DFT results

Q: What does PBEsol give for wurtzite ZnS (space group P63mc)?
A: The volume is 19 Å³ per atom.
When it is measured, the volume is 19.81 Å³/atom (diffraction).

Task: estimate the WC result for a neutral N interstitial in Au (space group Fm-3m) (27-atom cell) (remark: doubtful).
Answer: density of states within about 0.4 eV of the Fermi level 0.400 states/eV per atom

Q: What does WC give for Y4In4AlGaN10 (space group P2/m) (remark: doubtful: it includes the strain energy of another functional's geometry)?
A: The formation energy is -0.8 eV per atom.

Q: What does r²SCAN give for a C substitutional on B in Mo3B (space group Cmcm) (1 out of 6)?
A: The substitution energy is 1.1 eV.